HSE06 gives Ru₃HfTaTi [#156] a volume of 16 Å³/atom. r²SCAN+rVV10 predicts that WTa₇ [#65] has a volume of 18 Å³/atom. optB88-vdW gives 4H-Ag a volume of 18 Å³/atom. Measurements on Ag (P63/mmc) find a volume of 18.04 Å³/atom (diffraction). LDA predicts that AgNi₂Cr [#123] has a volume of 12 Å³/atom. HSE06 gives In₃Na₃SeS₅ [#157] (at a pressure of 1.5 GPa) a volume of 21 Å³/atom. PBEsol gives GeSn [Pmma] a volume of 29 Å³/atom. r²SCAN gives V₄Ti₂CN₅ [#156] a volume of 9 Å³/atom. PBEsol gives ordered Ga₀.₅Al₀.₅N [#160] ([112̄0] axis strained uniaxially by +0.5%) a volume of 11 Å³/atom. r²SCAN+rVV10 gives Sn₃S₂Se₄ [#164] ((0001)-plane biaxial strain: +4.5%) a volume of 26 Å³/atom. PBEsol predicts that Ti2NbV3N6 [R3] has a volume of 9 Å³/atom. MACE-MPA-0 (machine-learned potential) predicts that SrPtO3 [Imma] has a volume of 13 Å³/atom. SOGGA predicts that ZrPd [Cmcm] has a volume of 18 Å³/atom. PBEsol+U predicts that stannite-type HgCu₂SiTe₄ has a volume of 27 Å³/atom. r²SCAN predicts that OsGe [#198] has a volume of 15 Å³/atom. HSE06 predicts that CaCdSn [P63mc] has a volume of 27 Å³/atom. PBEsol predicts that ordered TiSi₀.₅Ge₁.₅ [#156] has a volume of 23 Å³/atom. HSE06 gives Pt₃Ti₃Ge₂C [#119] a volume of 16 Å³/atom. PET-OMat-S+D3(BJ) (machine-learned potential) gives BiBaRb [#129] a volume of 52 Å³/atom. PET-MAD-S 1.6 (machine-learned potential) predicts that Cd₅Mg₂STe₆ [#160] ((0001)-plane biaxial strain: -1.2%) has a volume of 33 Å³/atom. PET-MAD-S 1.6 (machine-learned potential) predicts that GePb2Si2C4Sn [P1] has a volume of 16 Å³/atom. SCAN predicts that CoB [P-6m2] has a volume of 8 Å³/atom. Experiment gives CoB (Pnma) a volume of 7.86 Å³/atom (diffraction). WC gives VAu₃Se₄ [#215] ((110)-plane biaxial strain: +0.75%) a volume of 27 Å³/atom. r²SCAN+rVV10 gives α-As₂Se₃ ([001] axis strained uniaxially by -2%) a volume of 26 Å³/atom. In the lab, unstrained As2Se3 (P21/c) shows a volume of 25.62 Å³/atom (diffraction). HSE12s gives GaNi₂Fe₂ [#166] (remark: doubtful) a volume of 12 Å³/atom.